Task: estimate the DFT-PBEsol result for orthorhombic PtGe3Ni2Si3 (No. 38) (under an applied pressure of 4 GPa).
Answer: cell volume per atom 14.2 Å3/atom

Q: What does DFT-r2SCAN give for tetragonal Mg2Y3 (No. 123) (under an applied pressure of 3 GPa)?
A: The cell volume per atom is 27.1 Å3/atom.

Q: What does SevenNet-0 (machine-learned potential) give for Ir2Pd2CoNi3Si4 (Fmm2) (Fmm2 order)?
A: The cell volume per atom is 12.6 Å3/atom.

Q: What does DFT-PBEsol give for tetragonal FePt6Ni (No. 123)?
A: The cell volume per atom is 14.1 Å3/atom.

Q: What does vdW-DF-C09 give for HgZn4Se2Te3 (R3m)?
A: The cell volume per atom is 27.7 Å3/atom.

Q: What does PET-MAD-S 1.6 (machine-learned potential) give for CsPbBr3 (P4/mbm) (-2% uniaxial strain along [100])?
A: The cell volume per atom is 40.4 Å3/atom.
Experimentally, unstrained CsPbBr3 (Pnma) has a volume of 39.83 Å³/atom (diffraction).

Task: estimate the r2SCAN+D3(BJ) result for WNb2S3Se3 (P3m1).
Answer: cell volume per atom 20.0 Å3/atom

Q: What does DFT-PBEsol give for hexagonal Ta2Nb2MoP5 (No. 187) (ordered P-6m2 structure with 0% unlike-atom pairs)?
A: The cell volume per atom is 15.3 Å3/atom.

Q: What does DFT-r2SCAN give for rhombohedral Li3VSSe3 (No. 160)?
A: The cell volume per atom is 28.7 Å3/atom.

Task: estimate the DFT-r2SCAN result for BeMg3S2Se2 (R3m) (-0.75% biaxial strain in the (10-10) plane).
Answer: cell volume per atom 22.0 Å3/atom

Task: estimate the MACE-MPA-0 (machine-learned potential) result for Co3AlS4 (I-42m).
Answer: cell volume per atom 16.6 Å3/atom

Q: What does SCAN+rVV10 give for monoclinic ordered ZrSe0.75S0.25 (No. 5)?
A: The cell volume per atom is 19.4 Å3/atom.

Q: What does DFT-PBEsol give for tetragonal BaCu2Sn2 (No. 129)?
A: The cell volume per atom is 22.8 Å3/atom.

Task: estimate the DFT-r2SCAN result for L12 Ni3Si.
Answer: cell volume per atom 10.4 Å3/atom

Task: estimate the DFT-r2SCAN result for rhombohedral Pb3Si13 (No. 160) (+3% uniaxial strain parallel to [0001]).
Answer: cell volume per atom 23.7 Å3/atom

Task: estimate the DFT-PBEsol result for tetragonal Ti8Mn3Ag (No. 123).
Answer: cell volume per atom 14.7 Å3/atom

Task: estimate the MEAM (force field) result for tetragonal MnFeCo6 (No. 139).
Answer: cell volume per atom 11.3 Å3/atom

Task: estimate the PET-MAD-S 1.6+D3(BJ) (machine-learned potential) result for trigonal Na2AgF3 (No. 164).
Answer: cell volume per atom 12.7 Å3/atom

Task: estimate the DFT-PBEsol result for LaYO3 (Imma).
Answer: cell volume per atom 15.1 Å3/atom

Q: What does rev-vdW-DF2 give for Mo3WO12 (Cm)?
A: The cell volume per atom is 12.7 Å3/atom.

Task: estimate the SevenNet-l3i5 (machine-learned potential) result for Pb2SnZnTe4 (C2/m).
Answer: cell volume per atom 31.9 Å3/atom

Q: What does DFT-r2SCAN give for Sr3ScPt4 (P4/mmm)?
A: The cell volume per atom is 22.6 Å3/atom.

Q: What does DFT-r2SCAN give for ilmenite ZnSnO3?
A: The cell volume per atom is 11.5 Å3/atom.

Task: estimate the r2SCAN+D3(BJ) result for fcc Rn.
Answer: cell volume per atom 66.1 Å3/atom